1. SbOF (space group P2₁/c, #14): PBE+D3(BJ) lowest zone-center optical phonon frequency (negative if imaginary) 47.02 1/cm, relative permittivity ε_r (electronic contribution, averaged over directions) 4.457, static refractive index n(0) averaged over directions 2.111
2. trigonal Se (space group P3221), at 1 GPa: LDA average volume per atom 22.2 Å³/atom [expt.: Se (P3221) at ambient pressure: volume = 27.10 Å³/atom (diffraction)]
3. CuNiPt₂ (space group P-6m2, #187): EAM (force field) bulk modulus K 191 GPa
4. alpha-GaLiO₂, +2.4% uniaxial deformation along [11-20]: PBEsol average volume per atom 9.0 Å³/atom [expt.: unstrained GaLiO2 (Pna21): volume = 10.75 Å³/atom (diffraction)]
5. NiSi (space group Cmmm, #65): MACE-MPA-0 (machine-learned potential) average volume per atom 11.1 Å³/atom [expt.: NiSi (Pnma): volume = 12.10 Å³/atom (diffraction)]
6. HgZnSTe (space group Pmm2), +1.6% biaxial strain in the (001) plane: PBE (remark: doubtful: the gap is so narrow that the bands may be crossed or inverted) calculated E_g^dir 0.089 eV
7. cubic TaBiBa₂O₆, +1% uniaxial deformation along [001]: PBE average volume per atom 16.4 Å³/atom
8. SnBi₂ZnO₆ (space group Cm, #8): HSE06 calculated E_g^dir 4.289 eV
9. ZnCdSeTe (space group Pmm2, #25): PET-OMat-S+D3(BJ) (machine-learned potential) average volume per atom 25.6 Å³/atom
10. Nb₃HfO₈ (space group C2/m, #12): LDA average volume per atom 11.7 Å³/atom
11. C15 Ni₂Sc: vdW-DF-C09 N(E) within ~0.2 eV of E_F 0.706 states/eV per atom
12. Ti₂NiMnO₆ (space group R3, #146): HSEsol calculated electronic band gap 2.64 eV